DFT results

With evGW0 from r2SCAN, we obtain for dolomite-type BaTiB$_{2}$O$_{6}$ in R$\bar{3}$ a minimum vertical QP gap in eigenvalue-only self-consistent GW with fixed W (evGW0) of 5.58 eV.
Calculations on Pb$_{3}$TlSe$_{3}$S in Pm$\bar{3}$m with linear response in PBEsol yield an electron-phonon mass enhancement parameter λ of 0.98.
Calculations on VNiO$_{3}$ in P$\bar{1}$ with r2SCAN+U yield a ΔE$_{f}$ of -1.97 eV atom⁻¹.
Calculations on ReTa$_{4}$C$_{5}$ in R3m with r²SCAN yield a magnetic moment of 0.00 μ_B/atom.
Calculations on ZnCu in P2$_{1}$3 with PBEsol yield a ΔE$_{f}$ of -0.05 eV atom⁻¹. Experimentally, ZnCu (Pm-3m) has a formation enthalpy of -23.9 kJ/mol, or -0.124 eV/atom.
With r2SCAN+rVV10, we obtain for Tl$_{2}$PbSe$_{2}$O$_{8}$ in R$\bar{3}$m a magnetic moment of 0.00 μ_B/atom.
Calculations on ScTl$_{3}$F$_{6}$ in R$\bar{3}$ with r²SCAN (remark: without LO-TO splitting) yield a highest Γ-point phonon frequency of 489 1/cm.
Calculations on KH$_{3}$F$_{4}$ in R3 with r²SCAN yield a magnetic moment of 0.00 μ_B/atom.
Calculations on Mn$_{3}$B$_{4}$ in Immm with PBE yield a cell volume per atom of 8.0 Å³/atom. As measured, it has a volume of 8.24 Å³/atom (diffraction).
Calculations on Li5SrPt in P4/mmm with r²SCAN yield a ΔE$_{f}$ of -0.19 eV atom⁻¹.
Calculations on YbKPo$_{2}$ in P$\bar{3}$m1 with r2SCAN+rVV10 yield a D$_{calc}$ of 7.02 g/cm3, a cohesive energy of the solid of 3.22 eV atom⁻¹ and a total DOS at the Fermi energy of 0.963 per eV per atom.
With PBE, we obtain for Ca$_{2}$Se in R$\bar{3}$m a cell volume per atom of 32.7 Å³/atom.
With r2SCAN+rVV10, we obtain for Sn$_{2}$NaAs$_{2}$ in R$\bar{3}$m a degree of current spin polarization (negative when minority-spin dominated) of 0.0 %, an rms Fermi velocity of 4.84 10⁵ m/s, a smallest principal plasma frequency of 1.97 eV, a ρλ product of 33.9 10⁻¹⁶ Ω m², a best-axis ρλ product of 28.4 10⁻¹⁶ Ω m² and a ρλ along the worst axis of 55.2 10⁻¹⁶ Ω m².
With HSE06, we obtain for USr$_{2}$O$_{5}$ in P2$_{1}$/c a calculated minimum direct energy gap of 4.12 eV.
With r²SCAN, we obtain for Cd2ScTaO6 in P21/c a K$_{0}$ of 187 GPa.
Calculations on ScTeCl in Pmmn with r2SCANh yield a magnetic moment of 0.00 μ_B/atom.
Calculations on GaCuGeTe$_{4}$ in I$\bar{4}$ with r2SCAN+rVV10 with independent particles and HSE06's gap, where absorption reaches 1 per μm (remark: by direct transitions alone, 0.47 eV above the indirect gap) yield a photon energy at α = 1 × 10⁴ cm⁻¹ of 1.26 eV.
Calculations on CsSrBiO3 in P-3m1 (temperature: 300) with Boltzmann equation in PET-MAD, on a structure that the potential relaxed and DFT didn't yield a coherence (tunnelling) conductivity normalised to total κ$_{L}$ at room temperature (BTE, MLIP force constants) of 10 %, a Γ$_{4ph}$/Γ$_{total}$ of heat-carrying modes (300 K, BTE, ML potential) of 8 % and a thermal-conductivity-weighted median phonon mean free path at room temperature from the BTE with a machine-learning interatomic potential of 25.5 nm.
With r2SCAN+rVV10, we obtain for Cs2BaSnTe4 in I-42m a cell volume per atom of 42.5 Å³/atom.
Calculations on 3R-ZrCl$_{2}$ with Boltzmann transport with scattering in proportion to the density of states (r2SCAN's bands fitted to HSE06's, with spin-orbit coupling) yield an n-type Seebeck coefficient S (n = 10²⁰ cm⁻³, T = 600 K, scattering rate ∝ DOS) of -246 uV/K and a p-type Seebeck coefficient S (10²⁰ cm⁻³, 600 K, DOS-proportional scattering) of 224 uV/K.
With phonons alone in PBEsol, at 300 K, we obtain for Pt$_{4}$Sr$_{4}$SiP$_{3}$ in R3 an electron MFP at room temperature of 1.8 nm.
With r²SCAN, we obtain for Cd$_{5}$AuMg$_{2}$Li$_{2}$ in R$\bar{3}$m a magnetic moment of 0.00 μ_B/atom.
With HSE06, we obtain for Pb$_{3}$GeS$_{4}$ in P2$_{1}$3 a calculated energy band gap of 1.81 eV.
With r2SCAN+rVV10, we obtain for SnCs$_{2}$I$_{6}$ in Fm$\bar{3}$m an effective hole mass m$_{h}$* along the direction of largest mass of 1.16 mₑ, a separation ΔE between the top valence band and the next lower band at the hole band edge of 0.00 eV, a minimum CB to CB+1 separation ΔE$_{min}$ around the CBM of 4.03 eV, a minimum splitting between the top two valence bands near the VBM of 0.00 eV, an energy of the lowest opposite-spin conduction state above the conduction band minimum of 0.00 eV and an absolute VBM offset between spin channels of 0.00 eV.
With r2SCAN+rVV10, we obtain for CsCaBr3 in P63/mmc a cell volume per atom of 36.2 Å³/atom.
With r2SCAN+rVV10, we obtain for zinc-blende AlAs in F$\bar{4}$3m (remark: without LO-TO splitting) a highest Γ-point phonon frequency of 360 1/cm. In the lab, it shows a highest zone-centre phonon of 363 cm⁻¹ (zinc blende, Raman).
Calculations on Ti3B4N in R-3m with r²SCAN yield a ΔE$_{f}$ of -1.27 eV atom⁻¹.
Calculations on Sn$_{2}$Rb$_{2}$O$_{3}$ in R$\bar{3}$m with r2SCAN+rVV10 yield a dn_avg/dP of 30.83 10⁻³ per GPa, a maximum stress-optic constant C of 27.9 per TPa, a largest longitudinal-mode acousto-optic figure of merit of 69.59 10⁻¹⁵ s³/kg and a maximum Brillouin figure of merit n⁷p²/(ρv) of 1544.2 10⁻⁹ m² s/kg.
With DD-r2SCANH with spin-orbit coupling, we obtain for PtKRbTe$_{2}$ in Imm2 a DD-r²SCANH direct–fundamental gap difference E$_{g}$,dir − E$_{g}$ of 0.55 eV.
Calculations on SnBi$_{2}$S$_{4}$ in R$\bar{3}$m with HSE06 yield a calculated energy band gap of 1.03 eV. Experiment gives SnBi2S4 (hexagonal) a band gap of 0.54 eV.
With r2SCAN+rVV10, we obtain for MoO3 in Pm a cell volume per atom of 13.1 Å³/atom. When MoO3 (Pnma) is measured, the volume is 12.69 Å³/atom (diffraction).
Calculations on Al2BP3O12 in P1 with r²SCAN yield a low-frequency dielectric constant of 4.3.